Pb4SiGe5 in No. 8 by BEEF-vdW => E_f 0.25 eV atom⁻¹
SrTiPt2Al in No. 119 by vdW-DF3-opt1 => E_f -0.91 eV atom⁻¹
Hf2MoCu in No. 123 by PET-MAD-S 1.6 (machine-learned potential) => E_f -0.15 eV atom⁻¹
Zr2Co in No. 140 by MS-B86bl => E_f -0.26 eV atom⁻¹ [observed: formation enthalpy -79.3 kJ/mol (by direct synthesis calorimetry)]
LaAgPt2Zn2 in No. 66 by DFT-PBEsol => E_f -0.61 eV atom⁻¹
InScMo2O8 in No. 164 by DFT-PBEsol => E_f -2.21 eV atom⁻¹
Zr2Ti2PbGa in No. 107 by DFT (r2SCAN) => E_f -0.42 eV atom⁻¹
LiBrF6 in No. 166 by DFT (r2SCAN) => E_f -1.45 eV atom⁻¹
Ca2Au4ZnGaIn2 in No. 21 by SOGGA => E_f -0.46 eV atom⁻¹
Sr2ZnSbBi in No. 59 by r2SCAN+D3(BJ) (remark: doubtful: it includes the strain energy of another functional's geometry) => E_f -0.94 eV atom⁻¹
Hg2Cd2SeTe3 in Fmm2 by PBEsol+D3(BJ) (remark: doubtful: it includes the strain energy of another functional's geometry) => E_f -0.19 eV atom⁻¹
Ca2ScBiO6 in No. 148 by DFT (r2SCAN) => E_f -2.65 eV atom⁻¹
CaMg2Se3 in Immm by DFT-PBEsol => E_f -1.50 eV atom⁻¹
CoPd2In2 in No. 156 by hybrid DFT (HSE06) (remark: doubtful) => E_f -0.38 eV atom⁻¹
Pb2TeBrCl in No. 12 by MS-B86bl (remark: doubtful: it includes the strain energy of another functional's geometry) => E_f -0.68 eV atom⁻¹
HfRu2Si2 in No. 139 by SevenNet-0 (machine-learned potential) => E_f -0.78 eV atom⁻¹
AuPdSn in No. 44 by vdW-DF3-opt2 (remark: doubtful: it includes the strain energy of another functional's geometry) => E_f -0.19 eV atom⁻¹
MgZnHgCl6 in Cm by rVV10 => E_f -1.33 eV atom⁻¹
Li2TiTeO6 in No. 146 by DFT (r2SCAN) => E_f -2.17 eV atom⁻¹
V6IrNi in No. 200 by hybrid DFT (HSE06) => E_f -0.37 eV atom⁻¹
CdGaPSe in R3m by GAM => E_f -0.34 eV atom⁻¹
CoCuAl2 in No. 225 by SCAN => E_f -0.45 eV atom⁻¹
MnFeCoSi in F-43m by BEEF-vdW => E_f -0.39 eV atom⁻¹
Li2BaMg2Ge2 in No. 166 by DFT-PBEsol => E_f -0.46 eV atom⁻¹
Zn2Sc3InO8 in R-3m by DFT (r2SCAN) => E_f -2.82 eV atom⁻¹
NbRhCo4 in No. 216 by TM => E_f -0.16 eV atom⁻¹
Pb5SeTe4 in No. 166 by DFT (r2SCAN) => E_f -0.54 eV atom⁻¹
ZrSn3Se8 in No. 166 by rev-vdW-DF2 (remark: doubtful: it includes the strain energy of another functional's geometry) => E_f -0.55 eV atom⁻¹
La2InGaO6 in No. 148 by MACE-MPA-0 (machine-learned potential) => E_f -2.73 eV atom⁻¹
HgHfF6 in No. 148 by hybrid DFT (HSE06) => E_f -3.04 eV atom⁻¹
BaBiAsO6 in No. 149 by RPA@r2SCAN => E_f -1.73 eV atom⁻¹
Hf2Pd3Ag in No. 99 by hybrid DFT (HSE06) => E_f -0.79 eV atom⁻¹